Computed values

r2SCAN+D3(BJ)-ATM run on NbMoS₄ (space group P6̄m2), +3% (0001) biaxial strain (remark: without LO-TO splitting) finished: highest zone-center phonon frequency = 430 cm⁻¹
MACE-MPA-0 (machine-learned potential) run on zinc-blende GaAs (space group F4̄3m), under biaxial strain of +2% in the (110) plane, other dimensions fixed (remark: without LO-TO splitting) finished: highest zone-center phonon frequency = 236 cm⁻¹ [measured: unstrained GaAs (F-43m): highest zone-centre phonon 269.1 cm⁻¹ (polycrystal, 295 K, micro-Raman)]
DFT-LDA run on Zn₂GeSe₃ (space group P3m1) (remark: without LO-TO splitting) finished: highest zone-center phonon frequency = 237 cm⁻¹
rVV10 run on Ge₂Y₂Te₅ (space group P3̄m1), -0.75% (0001) biaxial strain (remark: without LO-TO splitting) finished: highest zone-center phonon frequency = 185 cm⁻¹
DFT (r2SCAN) run on AlGaCO (space group R3m), 10 GPa (remark: without LO-TO splitting) finished: highest zone-center phonon frequency = 764 cm⁻¹
DFT (PBEsol) run on Al₂AsSb (space group R3m), [0001] axis strained uniaxially by -1.5% (remark: without LO-TO splitting) finished: highest zone-center phonon frequency = 362 cm⁻¹
SevenNet-l3i5 (machine-learned potential) run on NbWO5 (space group I4mm) (remark: without LO-TO splitting) finished: highest zone-center phonon frequency = 800 cm⁻¹
DFT-LDA run on Mg₅ZnO₆ (space group P3̄m1) (remark: without LO-TO splitting) finished: highest zone-center phonon frequency = 697 cm⁻¹
PET-MAD-S 1.6 (machine-learned potential) run on TaNbP2 (space group Imm2) (remark: without LO-TO splitting) finished: highest zone-center phonon frequency = 367 cm⁻¹
DFT (r2SCAN) run on Ga₃AlAs₄ (space group P3m1), [0001] axis strained uniaxially by +1.2% (remark: without LO-TO splitting) finished: highest zone-center phonon frequency = 365 cm⁻¹
DFT (PBEsol) run on SrZnOTe (space group Cmcm) (remark: without LO-TO splitting) finished: highest zone-center phonon frequency = 625 cm⁻¹
PBE+D3(BJ) run on Mg2ZnCl6 (space group C2/m), +2% biaxial strain in the (001) plane, other dimensions held (remark: without LO-TO splitting) finished: highest zone-center phonon frequency = 310 cm⁻¹
DFT (PBE) run on SnSb₇ (space group R3m) (remark: without LO-TO splitting) finished: highest zone-center phonon frequency = 143 cm⁻¹
MACE-MPA-0 (machine-learned potential) run on Pb₂RuSnO₆ (space group P4/mmm) (remark: without LO-TO splitting) finished: highest zone-center phonon frequency = 704 cm⁻¹
DFT (r2SCAN) run on AlIn2GaAs4 (space group P-42m), +1.6% uniaxial strain along [001], other dimensions held (remark: without LO-TO splitting) finished: highest zone-center phonon frequency = 331 cm⁻¹
DFT (PBE) run on Bi2O2Se (space group I4/mmm), at 3 GPa (remark: without LO-TO splitting) finished: highest zone-center phonon frequency = 435 cm⁻¹
GFN1-xTB (tight binding) run on Nb₂Mo₂Se₇Te (space group Pm) (remark: doubtful: it relaxed to a cell whose proportions differ from the given one's by over 8%; without LO-TO splitting) finished: highest zone-center phonon frequency = 284 cm⁻¹
PET-OMat-S (machine-learned potential) run on La₂CoVO₆ (space group P4/mmm) (remark: without LO-TO splitting) finished: highest zone-center phonon frequency = 660 cm⁻¹
SevenNet-l3i5 (machine-learned potential) run on KInSe2 (space group P-4m2) (remark: without LO-TO splitting) finished: highest zone-center phonon frequency = 180 cm⁻¹
DFT (PBEsol) run on NbBGe₂ (space group P3m1), at the lattice parameters of VBGe₂ (remark: without LO-TO splitting) finished: highest zone-center phonon frequency = 440 cm⁻¹
DFT (PBE) run on ScInN₂ (space group P4/mmm), 6 GPa (remark: without LO-TO splitting) finished: highest zone-center phonon frequency = 518 cm⁻¹
MACE-MPA-0+D3(BJ) (machine-learned potential) run on TiSiO₄ (space group I4̄) (remark: without LO-TO splitting) finished: highest zone-center phonon frequency = 945 cm⁻¹
MACE-MPA-0 (machine-learned potential) run on NiAl3 (space group I4/mmm) (remark: without LO-TO splitting) finished: highest zone-center phonon frequency = 356 cm⁻¹
DFT (PBEsol) run on BaCaTi₂O₆ (space group P4/mmm), +0.5% (001) biaxial strain (remark: without LO-TO splitting) finished: highest zone-center phonon frequency = 777 cm⁻¹